First-principles data

Cu6TaTe8V in P-4m2 ((110) in-plane biaxial strain of +2%) was studied in HSE06 hybrid DFT, where its cell length a equals 8.517 Å, its cell parameter along the c axis equals 6.108 Å, its mass per unit volume equals 6.127 g/cm³, its mean nearest-neighbour (NN) spacing equals 2.584 Å, its distance from tantalum to the closest atom in its first coordination shell equals 2.637 Å and its maximum first-shell Ta–neighbour separation r_max equals 3.054 Å.

Within DFT (PBEsol), CoRh4Ti5 in P4/mmm is found to have a cell length a of 2.921 Å, a cell parameter along the c axis of 16.46 Å, a mass per unit volume of 8.392 g/cm³ and a mean nearest-neighbour (NN) spacing of 2.627 Å.

Within r2SCAN meta-GGA, CdPd2Pt5 in I4/mmm is found to have a cell length a of 3.957 Å, a cell parameter along the c axis of 15.88 Å, a mass per unit volume of 17.37 g/cm³, a mean nearest-neighbour (NN) spacing of 2.763 Å, a distance from palladium to the closest atom in its first coordination shell of 2.751 Å and a maximum first-shell Pd–neighbour separation r_max of 2.817 Å.

Au2Ba2Zn in C2/m ((001) in-plane biaxial strain of +0.8%) was studied in r2SCAN meta-GGA, where its cell length a equals 12.25 Å, its lattice constant b equals 4.607 Å, its cell parameter along the c axis equals 12.15 Å, its mass per unit volume equals 7.955 g/cm³, its mean nearest-neighbour (NN) spacing equals 2.952 Å and its distance from barium to the closest atom in its first coordination shell equals 3.343 Å.

Within r2SCAN meta-GGA, MoNb2Ti in Immm is found to have a cell length a of 3.241 Å, a lattice constant b of 4.597 Å, a cell parameter along the c axis of 9.155 Å, a mass per unit volume of 8.026 g/cm³ and a mean nearest-neighbour (NN) spacing of 2.733 Å.

Within rev-vdW-DF2, HfSe3TeV in Pm (spin-unpolarized) is found to have a cell length a of 6.289 Å, a lattice constant b of 3.567 Å, a cell parameter along the c axis of 12.47 Å, a mass per unit volume of 7.052 g/cm³ and a mean nearest-neighbour (NN) spacing of 2.579 Å.

Measurements on CaO2 (C11, I4/mmm) at ambient pressure find a = 3.54, c = 5.91 Å. Measurements on CaO2 (I4/mmm) at ambient pressure find a density of 3.23 g/cm³. Within HSE06 hybrid DFT, CaO2 in I4/mmm (12 GPa) is found to have a cell length a of 3.209 Å, a cell parameter along the c axis of 6.332 Å, a mass per unit volume of 3.672 g/cm³, a mean nearest-neighbour (NN) spacing of 1.769 Å, a distance from calcium to the closest atom in its first coordination shell of 2.384 Å and a maximum first-shell Ca–neighbour separation r_max of 2.435 Å.

Experimentally, Sr2Ta2O7 (Cmc21) has a = 3.94, b = 27.15, c = 5.692 Å (diffraction, on the paper's own axes). Sr2Ta2O7 in Cmc21 was studied in r2SCAN meta-GGA, where its cell length a equals 3.965 Å, its lattice constant b equals 27.36 Å, its cell parameter along the c axis equals 5.710 Å, its mass per unit volume equals 6.959 g/cm³, its mean nearest-neighbour (NN) spacing equals 2.044 Å and its distance from strontium to the closest atom in its first coordination shell equals 2.485 Å.

When S3Sb2 (Pnma) at ambient pressure is measured, the density is 4.562 g/cm³. Within HSE06 hybrid DFT, S3Sb2 in R-3c (1 GPa) is found to have a cell length a of 7.507 Å, a cell parameter along the c axis of 16.72 Å, a mass per unit volume of 4.146 g/cm³, a mean nearest-neighbour (NN) spacing of 2.537 Å, a distance from antimony to the closest atom in its first coordination shell of 2.537 Å and a maximum first-shell Sb–neighbour separation r_max of 3.051 Å.

Rb8SSeTe2 in P2/m was studied in HSE06 hybrid DFT, where its cell length a equals 10.09 Å, its lattice constant b equals 5.834 Å, its cell parameter along the c axis equals 10.11 Å, its mass per unit volume equals 3.109 g/cm³, its mean nearest-neighbour (NN) spacing equals 3.473 Å and its conventional unit cell angle β equals 109.5 °.

MoN6W5 in P3m1 ((0001) in-plane biaxial strain of +1%) was studied in r2SCAN meta-GGA, where its cell length a equals 2.935 Å, its cell parameter along the c axis equals 19.04 Å, its mass per unit volume equals 12.85 g/cm³, its mean nearest-neighbour (NN) spacing equals 1.983 Å, its distance from nitrogen to the closest atom in its first coordination shell equals 1.967 Å and its maximum first-shell N–neighbour separation r_max equals 2.078 Å.

Within HSE06 hybrid DFT, Ba2Sr2Se3Te in I4/mmm (at 2 GPa) is found to have a cell length a of 6.509 Å, a cell parameter along the c axis of 12.87 Å, a mass per unit volume of 4.963 g/cm³, a mean nearest-neighbour (NN) spacing of 3.181 Å, a distance from barium to the closest atom in its first coordination shell of 3.216 Å and a maximum first-shell Ba–neighbour separation r_max of 3.254 Å.

Experimentally, unstrained Ge2Pu (I41/amd) has a density of 10.6 g/cm³ (theoretical). Within DFT (PBEsol), Ge2Pu in C2/c (+0.75% [001] uniaxial strain) (remark: doubtful: the cells may differ in a second way, such as a distortion that only some of them made, so their differences needn't come from the stated change) is found to have a cell length a of 5.599 Å, a lattice constant b of 5.596 Å, a mass per unit volume of 10.53 g/cm³, a mean nearest-neighbour (NN) spacing of 2.623 Å, a distance from germanium to the closest atom in its first coordination shell of 2.426 Å and a maximum first-shell Ge–neighbour separation r_max of 2.517 Å.

FeNi4PdPt2 in P-4m2 (6 GPa) was studied in DFT (PBEsol), where its cell length a equals 3.622 Å, its cell parameter along the c axis equals 14.66 Å, its mass per unit volume equals 13.60 g/cm³, its mean nearest-neighbour (NN) spacing equals 2.536 Å, its distance from nickel to the closest atom in its first coordination shell equals 2.513 Å and its maximum first-shell Ni–neighbour separation r_max equals 2.652 Å.

Within r2SCAN meta-GGA, LaP2Ti in R-3m is found to have a cell length a of 3.854 Å, a cell parameter along the c axis of 19.29 Å, a mass per unit volume of 4.993 g/cm³ and a mean nearest-neighbour (NN) spacing of 2.669 Å.

Ru7Ti2 in Fmmm (+0.5% [001] uniaxial strain) was studied in r2SCAN meta-GGA, where its cell length a equals 4.644 Å, its lattice constant b equals 9.016 Å, its cell parameter along the c axis equals 12.53 Å, its mass per unit volume equals 10.17 g/cm³, its mean nearest-neighbour (NN) spacing equals 2.506 Å and its distance from titanium to the closest atom in its first coordination shell equals 2.739 Å.

Within r2SCAN meta-GGA, Mo3Nb4Ru in Pmmm ((001) in-plane biaxial strain of -1%) is found to have a cell length a of 3.166 Å, a lattice constant b of 4.489 Å, a cell parameter along the c axis of 9.170 Å, a mass per unit volume of 9.691 g/cm³, a mean nearest-neighbour (NN) spacing of 2.747 Å and a distance from niobium to the closest atom in its first coordination shell of 2.747 Å.

Within r2SCAN meta-GGA, PdPt5 in C2/m (-2.25% [010] uniaxial strain) is found to have a cell length a of 12.26 Å, a lattice constant b of 2.717 Å, a cell parameter along the c axis of 5.605 Å, a mass per unit volume of 19.76 g/cm³, a mean nearest-neighbour (NN) spacing of 2.717 Å and a distance from platinum to the closest atom in its first coordination shell of 2.717 Å.

Within HSE06 hybrid DFT, HgZn2Cd2STe4 in P1 (P1 order with 67% unlike pairs) is found to have a cell length a of 6.246 Å, a lattice constant b of 7.672 Å, a cell parameter along the c axis of 7.603 Å, a mass per unit volume of 5.997 g/cm³ and a mean nearest-neighbour (NN) spacing of 2.579 Å.

Ta6WMo in Fmmm was studied in r2SCAN meta-GGA, where its cell length a equals 6.498 Å, its lattice constant b equals 6.504 Å, its cell parameter along the c axis equals 13.21 Å, its mass per unit volume equals 16.24 g/cm³ and its mean nearest-neighbour (NN) spacing equals 2.808 Å.

Within r2SCAN+rVV10, HgP2 in R3m is found to have a cell length a of 3.263 Å, a cell parameter along the c axis of 22.24 Å, a mass per unit volume of 6.380 g/cm³ and a mean nearest-neighbour (NN) spacing of 2.584 Å.

Hf5Zn3 in P4/mmm was studied in r2SCAN meta-GGA, where its cell length a equals 3.228 Å, its cell parameter along the c axis equals 14.55 Å, its mass per unit volume equals 11.92 g/cm³ and its mean nearest-neighbour (NN) spacing equals 2.872 Å.

Within r2SCAN meta-GGA, FeGaMnV in P-43m (remark: doubtful: the run may have ended in a false, metastable or unconverged electronic or spin state) is found to have a cell length a of 5.978 Å.

Within HSE06 hybrid DFT, CaHf3O9Pb2 in Cmmm (4.5 GPa) is found to have a cell length a of 5.763 Å, a lattice constant b of 17.25 Å, a cell parameter along the c axis of 4.057 Å, a mass per unit volume of 9.341 g/cm³ and a mean nearest-neighbour (NN) spacing of 2.164 Å.

Within r2SCAN meta-GGA, CoNi7 in Fm-3m is found to have a cell length a of 6.969 Å, a mass per unit volume of 9.218 g/cm³ and a mean nearest-neighbour (NN) spacing of 2.464 Å.

In experiments on MgO3Ti (LiNbO3-type, R3c), a = 5.077, c = 13.716 Å (quenched from 21 GPa and 1600 °C, measured at ambient pressure, powder X-ray diffraction). In experiments on unstrained MgO3Ti (geikielite, R-3), the density is 3.895 g/cm³. Within HSE06 hybrid DFT, LiNbO3-type MgO3Ti ((0001) in-plane biaxial strain of +1%) is found to have a cell length a of 5.111 Å, a cell parameter along the c axis of 13.61 Å, a mass per unit volume of 3.889 g/cm³, a mean nearest-neighbour (NN) spacing of 1.890 Å, a distance from oxygen to the closest atom in its first coordination shell of 1.846 Å and a maximum first-shell O–neighbour separation r_max of 2.151 Å.

When unstrained Cu2Rb2S4Ti (P42/mcm) is measured, a = 5.605, c = 13.154 Å (153 K, diffraction). Within r2SCAN meta-GGA, Cu2Rb2S4Ti in P4_2/mcm ((001) in-plane biaxial strain of +1%) is found to have a cell length a of 5.648 Å, a cell parameter along the c axis of 13.19 Å, a mass per unit volume of 3.743 g/cm³, a mean nearest-neighbour (NN) spacing of 2.564 Å, a distance from titanium to the closest atom in its first coordination shell of 2.276 Å and a maximum first-shell Ti–neighbour separation r_max of 2.276 Å.

Within r2SCAN meta-GGA, GeInPt5 in P4/mmm ((001) in-plane biaxial strain of -0.75%) is found to have a cell length a of 3.961 Å, a cell parameter along the c axis of 7.247 Å, a mass per unit volume of 16.98 g/cm³, a mean nearest-neighbour (NN) spacing of 2.595 Å, a distance from indium to the closest atom in its first coordination shell of 2.801 Å and a maximum first-shell In–neighbour separation r_max of 2.870 Å.

Au3Ge in I4/mcm (9 GPa) was studied in DFT (PBEsol), where its cell length a equals 5.654 Å, its cell parameter along the c axis equals 8.191 Å, its mass per unit volume equals 16.83 g/cm³, its mean nearest-neighbour (NN) spacing equals 2.748 Å and its mean radius of the first coordination shell around the gold site equals 2.896 Å.

Experimentally, C2CuN3 (Cmcm) has a = 3.563, b = 6.111, c = 15.259 Å (293 K, powder X-ray diffraction, on the paper's own axes). Within HSE06+D3, C2CuN3 in Cmcm (+1% [001] uniaxial strain) is found to have a cell length a of 3.603 Å, a lattice constant b of 6.237 Å, a cell parameter along the c axis of 15.79 Å, a mass per unit volume of 2.426 g/cm³, a mean nearest-neighbour (NN) spacing of 1.290 Å and a distance from copper to the closest atom in its first coordination shell of 1.810 Å.

Sn2Te3 in P1 (-0.5% biaxial strain in the (001) plane) was studied in HSE06 hybrid DFT, where its cell length a equals 6.473 Å, its lattice constant b equals 6.561 Å, its cell parameter along the c axis equals 9.444 Å, its mass per unit volume equals 6.177 g/cm³, its mean nearest-neighbour (NN) spacing equals 2.878 Å and its distance from tin to the closest atom in its first coordination shell equals 2.925 Å.

Al2BaPt in Cmcm was studied in DFT (PBEsol), where its cell length a equals 4.251 Å, its lattice constant b equals 12.16 Å, its cell parameter along the c axis equals 7.326 Å, its mass per unit volume equals 6.778 g/cm³ and its mean nearest-neighbour (NN) spacing equals 2.711 Å.